{"formula": "ilmenite-type MgGeO3 (0001) surface", "xc": "r²SCAN", "ionisation energy [eV]": 5.84}
{"formula": "YAlN2", "sg": "P3121", "xc": "r²SCAN", "net magnetic moment μ [Bohr magnetons per atom]": 0.00}
{"formula": "tetragonal Fe3B (112) surface", "sg": "I-4", "xc": "r²SCAN", "surface formation energy [J m-2]": 2.57}
{"formula": "MgAl2SiN4", "sg": "Pmn21", "case": "temperature: 300", "xc": "Boltzmann equation in PET-MAD, on a structure that the potential relaxed and DFT didn't", "average κ_L at 300 K (MLIP, BTE) [W/m-K]": 92.77, "largest principal value of the lattice thermal conductivity tensor at 300 K (machine learning interatomic potential, phonon BTE) [W/m-K]": 95.20, "Boltzmann-transport lattice thermal conductivity κ_l along the poorest-conducting direction at 300 K from a machine-learned force field [W/m-K]": 88.43, "MLIP-based Boltzmann-transport lattice thermal conductivity anisotropy (highest/lowest direction) at 300 K": 1.08, "average isotopically pure lattice thermal conductivity at 300 K (BTE, machine-learning potential) [W/m-K]": 96.64, "mean relative phonon linewidth at 300 K (BTE, machine-learning potential) [%]": 0.31}
{"formula": "LuMgFeO4", "sg": "R3m", "xc": "r²SCAN+U", "ρ [g cm⁻³]": 6.26, "energy relative to the most stable decomposition products [meV per atom]": 37}
{"formula": "Ni3Be2Si4", "sg": "Imm2", "xc": "r²SCAN", "ρ(300 K) [uOhm cm]": 14.6}
{"formula": "K2FeGeO4", "sg": "I-4", "xc": "r²SCAN+U", "B_0 [GPa]": 64}
{"formula": "CrGe2", "sg": "I4/mmm", "xc": "r²SCAN", "volume per atom [Å^3/atom]": 15.4}
{"formula": "Li3TaO4", "sg": "P2/c", "xc": "r²SCAN", "volume per atom [Å^3/atom]": 9.3, "experiment": "Li3TaO4 (C2/c): volume 9.43 Å³/atom (293 K, diffraction)"}
{"formula": "Na3Zr4Se7", "sg": "C2/m", "xc": "r²SCAN, for the best-conducting or the mean polarisation", "remark": "above a zero of ε1 at 1.27 eV that is too damped to count", "ħω_p of the lowest plasmon (most conductive polarisation or polarisation average) [eV]": 17.88}
{"formula": "Ge2As2S7", "sg": "P-1", "xc": "Meep, on r²SCAN with the gap of HSE06", "wire-grid polarisation extinction ratio for 193 nm light [dB]": 34.7, "193 nm transmittance as a wire-grid polarizer [%]": 24}
{"formula": "Ba2MgTaO6", "sg": "Fm-3m", "case": "(210) surface", "xc": "r²SCAN+rVV10", "work function Φ [eV]": 5.27}
{"formula": "Y3BiMgSe3", "sg": "Pm-3m", "xc": "r²SCAN+rVV10, for the best-conducting or the mean polarisation", "remark": "above a zero of ε1 at 1.84 eV that is too damped to count", "ħω_p of the lowest plasmon (most conductive polarisation or polarisation average) [eV]": 15.70}
{"formula": "ScCoSn", "sg": "P-62m", "xc": "r²SCAN", "shear modulus of elasticity [GPa]": 65, "Young's modulus E [GPa]": 162}
{"formula": "Nowotny–Juza LiZnP", "xc": "r²SCAN", "volume per atom [Å^3/atom]": 15.5, "experiment": "volume 16.08 Å³/atom (diffraction)"}
{"formula": "NiPdO2", "sg": "Pmmm", "case": "temperature: 300", "xc": "r²SCAN+U", "four-phonon contribution to the total scattering rate of heat-carrying phonons at 300 K (BTE, r2SCAN+U) [%]": 5.0, "r2SCAN+U BTE phonon MFP at 50% thermal conductivity accumulation at 300 K [nm]": 147.3, "increase in κ_L for isotopically pure versus natural material at 300 K in r2SCAN+U [%]": 13.9}